Simulation summary

GGA-PBE predicts that zinc-blende GaSb (F-43m, #216) has a volume of 30.0 Å³/atom. GGA-PBEsol predicts that NaCl-type SY has a volume of 20.3 Å³/atom. Experimentally, SY (Fm-3m) has a volume of 20.65 Å³/atom (diffraction). RPBE gives tetragonal CuNaO (I4/mmm, #139) (biaxial ε_∥ = -1.2%, (001) plane) an energy relative to the unstrained cell of 1.588 meV/atom and a mean in-plane stress, positive in tension of -1.329 GPa. GGA-PBEsol predicts that monoclinic Al3MoTi4 (Cm, #8) (biaxial ε_∥ = -3%, (100) plane) has a calculated band gap of 0.00 eV.